Computed values

[GGA-PBE] In2CS(11-20) surface (R3m), d_slab = 7.7 Å: ionisation energy = 4.9 eV
[PBE+D3(BJ)] SnPt3S2Se6 (P2/m), ultrathin sheet, 2-layer-thick film: ionisation energy = 5.3 eV
[GGA-PBE] InAs, thin film exposing the (110) face, ~13 Å thick, outermost As replaced by P: ionisation energy = 5.0 eV
[GGA-PBEsol] NbSiC2(11-20) surface (R3m), d_slab = 6.4 Å: ionisation energy = 4.2 eV
[GGA-PBEsol] ordered CdS0.25Se0.75(010) surface (Cm), d_slab = 10.6 Å: ionisation energy = 5.8 eV
[LDA] 3R-MoS2 (R3m), sheet, 3 layers (remark: doubtful): ionisation energy = 5.3 eV; vs expt.: MoS2 (2H monolayer, P63/mmc): ionisation energy 6.02 eV (monolayer, UPS)
[LAK] InGaAl2P4(010) surface (Cm), d_slab = 9.8 Å: ionisation energy = 5.9 eV
[GGA-PBEsol] AgGaNBr(11-20) surface (R3m), d_slab = 8.3 Å: ionisation energy = 6.2 eV
[GGA-PBE] alpha-CuInSe2(110) surface, d_slab = 8.3 Å: ionisation energy = 5.0 eV; vs expt.: CuInSe2 (I-42d): ionisation energy 5.65 eV (single crystal, (011) face, photoelectron spectroscopy)
[GGA-PBEsol] tetragonal SrTiO3(100) surface (I4/mcm), d_slab = 5.5 Å: ionisation energy = 5.6 eV; vs expt.: SrTiO3 (cubic perovskite, Pm-3m): ionisation energy 7.5 eV ((001) face, photoelectron spectroscopy)
[RPBE] HfZrO4, (001) film, about 8 Å thick ({101} on the underlying tetragonal axes): ionisation energy = 6.1 eV
[GGA-PBEsol] cubic GaN(110) surface, d_slab = 6.4 Å: ionisation energy = 5.9 eV; vs expt.: GaN (P63mc): ionisation energy 7.5 eV (p-type; sum of electron affinity and band gap)
[r²SCAN] Sn2SiGe3(11-20) surface (P3m1), slab thickness 4.2 Å, H-passivated: ionisation energy = 5.1 eV
[GGA-PBE] Sr2MgB2S6 (C2/m), (100) surface, 14.5 Å film: ionisation energy = 4.0 eV
[RPBE] CdZn4SSe4(100) surface (Imm2), d_slab = 8.0 Å: ionisation energy = 5.7 eV
[HSE06] ordered Ge0.4Si0.6(100) surface (C2/m), slab thickness 9.8 Å, H-passivated: ionisation energy = 4.9 eV
[LDA] Sc2AlN3(110) surface (I4/mmm), d_slab = 8.8 Å: ionisation energy = 4.0 eV
[r²SCAN] zinc-blende AlP(110) surface, d_slab = 9.7 Å: ionisation energy = 6.0 eV
[PBE+D3] Cd2HgF6(100) surface (Immm), d_slab = 3.8 Å: ionisation energy = 7.4 eV
[rev-vdW-DF2] ScGe2SbS5 (P3m1), ultrathin sheet, 2-layer-thick film (remark: doubtful): ionisation energy = 6.7 eV
[GGA-PBEsol] BeZn2S3(11-20) surface (P3m1), d_slab = 3.7 Å: ionisation energy = 6.4 eV
[GGA-PBE] MoTe4Br, neutral Te vacancy (site 1 of 4) in a sheet, cell size N_atoms = 36: ionisation energy = 4.9 eV
[GGA-PBEsol] PbS, ultrathin sheet: ionisation energy = 4.3 eV
[revTPSS] Ba2ZnO3 (C2/c), (001) surface, 18.7 Å film: ionisation energy = 4.1 eV